Computed values

Task: estimate the GGA-PBE result for a neutral O self-interstitial (O_i) in PbRe2O6 [No. 166] (calculated in a cell of 27 atoms).
Answer: DOS within ~0.4 eV of EF 0.304 states/eV per atom

Q: What does GGA-PBEsol give for the (100) surface of TiNiGe2 [No. 31] (d_slab = 7.7 Å)?
A: The average nearest-neighbor distance is 2.449 angstrom, the separation of the film's two opposite outermost atomic planes is 6.158 angstrom and the minimum interatomic distance is 2.337 angstrom.

Task: estimate the GGA-PBE result for the (11-20) surface of Ga3Al2NP4 [No. 160] (d_slab = 3.7 Å).
Answer: VBM depth below vacuum 5.88 eV

Q: What does PW91 give for the (110) surface of VCo2Si [Fm-3m] (8.0 Å film)?
A: The DOS within ~0.2 eV of EF is 0.847 states/eV per atom, the spin polarization near the Fermi level is 35.59 % and the largest local magnetic moment (spin contribution) is 0.867 μB.

Q: What does RPBE give for the (10-10) surface of wurtzite InAs [P63mc] (3.8 Å film) (remark: doubtful: it includes the strain energy of another functional's geometry)?
A: The surface energy γ is 0.24 J m-2.
Measurements on InAs (F-43m) find a surface energy of 0.43 J/m² (single crystal, (110) face, indentation).

Task: estimate the GGA-PBEsol result for MoC [F-43m].
Answer: lattice parameter a 4.647 angstrom, density 7.146 g cm⁻³, average nearest-neighbor distance 2.012 angstrom and minimum interatomic distance 2.012 angstrom
Measurements on MoC (phase not stated) find a density of 9.15 g/cm³ (calculated from X-ray cell).

Q: What does LDA give for a sheet of InGa5S6 (remark: doubtful)?
A: The VBM depth below vacuum is 6.42 eV.

Task: estimate the r²SCAN result for Ba substituting for Rb in Rb [Im-3m] (1 in 32).
Answer: lattice parameter a 5.724 angstrom, mean dopant-site bond length (CN = 8) 4.954 angstrom and relative variation of the volume per atom -1.097 %

Task: estimate the PBE0@PBE result for MoW3S8 [No. 160].
Answer: computed bandgap 2.15 eV
As measured, Mo0.25W0.75S2 (R3m) has a band gap of 2.27 eV (nanostructure, 1 layer, 295 K, scanning tunnelling spectroscopy).

Q: What does PBE+D3(BJ) give for Ga at the Ti position (GaTi) in TiMoS2Te2 [No. 156] (1/4 substitution)?
A: The substitution energy E_sub is 2.23 eV.

Task: estimate the r²SCAN result for the (10-10) surface of W2MoN3 [No. 189] (d_slab = 12.9 Å) (remark: doubtful).
Answer: DOS within ~0.2 eV of EF 0.563 states/eV per atom

Task: estimate the GGA-PBEsol result for the (10-11) surface of α-molybdenum diboride (d_slab = 8.2 Å).
Answer: work function Φ 4.97 eV

Q: What does GGA-PBEsol give for Ba3Si4 [No. 136]?
A: The computed energy gap between occupied and unoccupied states is 0.000 eV.

Task: estimate the GGA-PBE result for the (001) surface of rock salt lead selenide [No. 225] (d_slab = 9.3 Å).
Answer: VBM depth below vacuum 4.51 eV

Task: estimate the GGA-PBE result for In at the Si position (InSi) in a sheet of SiS2 (silicon disulfide) (1/8 substitution).
Answer: lattice parameter a 6.060 angstrom, b lattice parameter 7.952 angstrom, thickness between the outermost atoms 3.704 angstrom, mean dopant-site bond length (CN = 4) 2.497 angstrom and per-atom area change ΔA/A0 0.079 %

Task: estimate the GGA-PBE result for the (010) surface of TiSi (titanium monosilicide) [No. 65] (d_slab = 4.1 Å).
Answer: DOS within ~0.2 eV of EF 0.511 states/eV per atom

Task: estimate the PBE+D3(BJ) result for a sheet of Ga2SeS [No. 160] (thickness of 2 layers) (remark: doubtful).
Answer: VBM depth below vacuum 5.44 eV

Task: estimate the PET-OMat-S (machine-learned potential) result for Fe2CoPd [No. 123].
Answer: Hill-averaged shear modulus GH 58.59 GPa, VRH Young's modulus 157.7 GPa, elastic modulus C11 229.0 GPa, elastic modulus C12 110.6 GPa, elastic modulus C13 158.5 GPa and elastic modulus C33 232.0 GPa

Q: What does r²SCAN give for YB2C2 [No. 127]?
A: The lattice parameter a is 5.334 angstrom and the c-axis lattice parameter is 3.588 angstrom.
Experimentally, YB2C2 (P4/mbm) has a = 5.351, c = 3.561 Å (powder X-ray diffraction).

Task: estimate the GGA-PBEsol result for the (11-20) surface of GaAlN2 [No. 156] (d_slab = 9.4 Å).
Answer: computed direct gap Eg,dir 2.329 eV

Q: What does GGA-PBEsol give for O at the N position (ON) (site 1 of 2) in β-silicon nitride (1/16 substitution) (remark: doubtful)?
A: The cell spin magnetic moment is 0.000 μB and the largest local magnetic moment (spin contribution) is 0.000 μB.

Task: estimate the GGA-PBEsol result for the (100) surface of Ge2Si5C [I-4] (13.2 Å film).
Answer: VBM depth below vacuum 4.89 eV

Task: estimate the AM05 result for P at the Si position (PSi) (next to 1 C) in Si4CGe3 [No. 160] (1/16 substitution) (remark: doubtful: it includes the strain energy of another functional's geometry).
Answer: substitution energy E_sub -0.04 eV

Q: What does HSE give for Y at the Al position (YAl) in ScGa2AlN4 [No. 111] (1/4 substitution)?
A: The computed widest band gap in the vicinity of the Fermi level is 3.545 eV and the computed energy gap between occupied and unoccupied states is 3.545 eV.